Calculated properties

Task: estimate the r2SCAN result for orthorhombic SnCu<sub>2</sub>S<sub>3</sub> (Cmc2<sub>1</sub>).
Answer: atomic volume 20 Å³/atom
In the lab, SnCu2S3 (Cc) shows a volume of 20.06 Å³/atom (293 K, diffraction).

Q: What does HSE06 give for monoclinic Cr<sub>2</sub>MnAg<sub>2</sub>S<sub>6</sub> (C2/m)?
A: The atomic volume is 21 Å³/atom.

Task: estimate the r²SCAN+SOC result for orthorhombic Ru<sub>5</sub>Sc<sub>6</sub> (Immm).
Answer: atomic volume 18 Å³/atom

Task: estimate the r2SCAN result for monoclinic Ga<sub>2</sub>V<sub>2</sub>Nb (C2/m).
Answer: atomic volume 15 Å³/atom

Q: What does LDA give for Nb4Ag3 (P6/mmm)?
A: The atomic volume is 17 Å³/atom.

Task: estimate the PET-OMAD-S (machine-learned potential) result for monoclinic SnAgPd<sub>4</sub> (C2/m).
Answer: atomic volume 16 Å³/atom

Q: What does PBEsol give for cubic V<sub>2</sub>RbCsN<sub>4</sub> (F-43m)?
A: The atomic volume is 18 Å³/atom.

Task: estimate the r2SCAN result for tetragonal K<sub>3</sub>OBr (P4/mbm).
Answer: atomic volume 28 Å³/atom